At the MS2 level, Ag$_{3}$Co$_{4}$Si$_{4}$ (space group I$\bar{4}$3m) shows a volume of 14.3 A^3/atom.
At the r2SCAN+D3(BJ) level, HfTiSe$_{2}$Te$_{2}$ (space group Pm) (+1% biaxial strain in the (100) plane) shows a volume of 26.7 A^3/atom.
According to rVV10, CuScSe2 (space group Pmm2) (at 0.5 GPa) has a volume of 23.8 A^3/atom.
According to PET-OMAD-S (machine-learned potential), Ir4Mg4AlB (space group C2/m) has a volume of 15.6 A^3/atom.
According to rSCAN, Sc2TeSe (space group P-6m2) (+4.5% uniaxial strain along [0001]) has a volume of 23.2 A^3/atom.
According to vdW-DF-cx, FrKI$_{2}$ (space group R$\bar{3}$m) (+1.5% biaxial strain in the (0001) plane) has a volume of 51.8 A^3/atom.
At the BEEF-vdW level, CaCo$_{2}$SiSb (space group I4mm) shows a volume of 17.5 A^3/atom.
According to rVV10, LaRhAs (space group I4$_{1}$md) (-0.75% biaxial strain in the (001) plane) has a volume of 22.8 A^3/atom. In experiments on unstrained LaRhAs (I41md), the volume is 21.84 Å³/atom (diffraction).